Computed values

Within WC, α-cristobalite SiO2 (No. 92) is found to have a computed smallest direct gap of 5.629 eV. In the lab, SiO2 (P42/mnm) shows an optical gap of 8.75 eV (single crystal, 290 K, optical absorption threshold).
tetragonal Ti3Cu4 (No. 139) (-1.2% isotropic strain within the (001) plane) was studied in PET-OMat-S (machine-learned potential), where its energy relative to the unstrained cell equals 2.516 meV/atom and its mean in-plane stress, positive in tension equals -2.368 GPa.
Within HSE06, rhombohedral CuSiSbS (No. 160) is found to have a computed band gap of 1.07 eV.
hexagonal KLuO2 (No. 194) was studied in r2SCAN, where its formation energy equals -3.05 eV/atom.
monoclinic Hf2VTe6 (No. 12) was studied in BEEF-vdW, where its volume equals 31.6 Å³/atom.
orthorhombic MgCd4Zn2Te7 (No. 44) (-1% uniaxial strain parallel to [100]) was studied in PBEsol, where its hole mass (harmonic mean over directions) equals 0.197 m_e, its energy relative to the unstrained cell equals 0.512 meV/atom and its uniaxial stress, positive in tension equals -0.452 GPa.
Within PBEsol, tetragonal SrAg6As2 (No. 123) (at p = 6 GPa) is found to have a volume of 18.1 Å³/atom.
Within PBEsol, trigonal BAl2N2As (No. 156) is found to have an elastic constant C13 of 69.28 GPa, an elastic constant C33 of 339.0 GPa, an elastic constant C44 of 80.50 GPa, a Poisson's ratio (Hill average) of 0.234, a longitudinal speed of sound in a polycrystal of 8.864 km/s and a transverse speed of sound in a polycrystal of 5.222 km/s.
Within LDA, monoclinic C18H15NO2 (No. 4) (at p = 1.5 GPa) is found to have a computed smallest direct gap of 2.999 eV.
orthorhombic HfTe5 (No. 63) (-4.5% uniaxial strain parallel to [100]) was studied in SCAN+rVV10, where its volume equals 32.3 Å³/atom. In the lab, unstrained HfTe5 (Cmcm) shows a volume of 32.95 Å³/atom (diffraction).
Within PET-OMat-S (machine-learned potential), tetragonal Li3BiSe4 (No. 121) is found to have a volume of 26.6 Å³/atom.
hematite (Fe2O3) (at p = 5 GPa) was studied in r²SCAN+rVV10 (remark: doubtful: the run may have ended in a false, metastable or unconverged electronic or spin state), where its density of states within about 0.2 eV of the Fermi level equals 0.956 states/eV per atom, its spin polarisation near the Fermi level equals -34.90 % and its largest spin moment on one atom equals 2.808 μB. When Fe2O3 (hematite, R-3c) at ambient pressure is measured, the ordered moment is 4.9 μB (for Fe, bulk).
Within r2SCAN, tetragonal Ti2CoSi2 (No. 127) is found to have a density of 5.152 g/cm³, a mean distance to the nearest neighbour of 2.373 Å, a lattice constant a of 5.897 Å, a lattice constant c of 3.909 Å and a mean distance from the Co site to its 4 nearest neighbours of 2.269 Å.
Within LDA (VWN), monoclinic Bi5SiS5 (No. 12) is found to have a density of states within about 0.4 eV of the Fermi level of 0.373 states/eV per atom.
trigonal BeZn3S3Se (No. 156) was studied in PET-OMAD-S (machine-learned potential) (remark: without LO-TO splitting), where its highest zone-center phonon equals 570 cm-1.
Within PBEsol, rhombohedral RbVS2 (No. 166) is found to have a longitudinal speed of sound in a polycrystal of 4.630 km/s, a transverse speed of sound in a polycrystal of 2.197 km/s and an elastic Debye temperature of 267.2 K.
Within MACE-MPA-0 (machine-learned potential), orthorhombic Pt4P2O9 (No. 62) is found to have a volume of 13.0 Å³/atom.
Within r2SCAN, tetragonal Fe4Ni2GaGe (No. 115) is found to have a density of states within about 0.2 eV of the Fermi level of 0.372 states/eV per atom, a spin polarisation near the Fermi level of -7.00 % and a largest spin moment on one atom of 2.905 μB.
monoclinic HfTi4N (No. 15) (+2.4% isotropic strain within the (010) plane) was studied in PET-MAD-S 1.6 (machine-learned potential), where its energy relative to the unstrained cell equals 12.64 meV/atom and its mean in-plane stress, positive in tension equals 5.248 GPa.
cubic VMnFeSn (No. 216) was studied in PBEsol, where its lowest optical phonon at the zone centre (negative if imaginary) equals 162.3 cm⁻¹.
Within PBEsol, monoclinic Ti4N3SO (No. 8) (-0.8% isotropic strain within the (001) plane) is found to have a computed band gap of 0.00 eV.
Within r2SCAN, orthorhombic Ta6WMo5 (No. 71) is found to have a formation energy of -0.18 eV/atom.
tetragonal La5TlSe4 (No. 87) was studied in PET-OMat-S (machine-learned potential), where its lowest optical phonon at the zone centre (negative if imaginary) equals 57.05 cm⁻¹.
Cd7S3Te4 (R3m) was studied in MACE-MPA-0 (machine-learned potential), where its volume equals 32.1 Å³/atom.
Within PET-MAD-S 1.6 (machine-learned potential), RhSbS (Pmn21) (on the lattice of RhAsS) is found to have a bulk modulus of 227 GPa.
NiCu5 (R32) was studied in RPA@r²SCAN, where its formation energy equals 0.00 eV/atom.
cubic CrFe3Te4 (No. 215) was studied in optB88-vdW, where its density of states within about 0.2 eV of the Fermi level equals 1.424 states/eV per atom, its spin polarisation near the Fermi level equals -27.88 % and its largest spin moment on one atom equals 1.975 μB.
Within BEEF-vdW, trigonal Au2In2Sb (No. 156) is found to have a formation energy of -0.02 eV/atom.
Ba2Pd3O5 (Cmmm) (at 10 GPa) was studied in OFR2, where its density of states within about 0.2 eV of the Fermi level equals 0.568 states/eV per atom.
Within PBEsol, Co4PtAl5 (P4/mmm) (+1.6% biaxial strain in the (001) plane, other dimensions held) is found to have a density of states within about 0.2 eV of the Fermi level of 0.431 states/eV per atom, an energy relative to the unstrained cell of 7.938 meV/atom and a mean in-plane stress, positive in tension of 6.504 GPa.
Within EAM (force field), orthorhombic Zr3Fe2Cu (No. 65) (+1% isotropic strain within the (001) plane) is found to have an energy relative to the unstrained cell of 1.235 meV/atom and a mean in-plane stress, positive in tension of 1.230 GPa.
In2AlSb3 (I4/mmm) (+1.5% uniaxial strain along [110]) was studied in PBEsol, where its density of states within about 0.2 eV of the Fermi level equals 0.586 states/eV per atom, its energy relative to the unstrained cell equals 1.916 meV/atom and its uniaxial stress, positive in tension equals 1.469 GPa.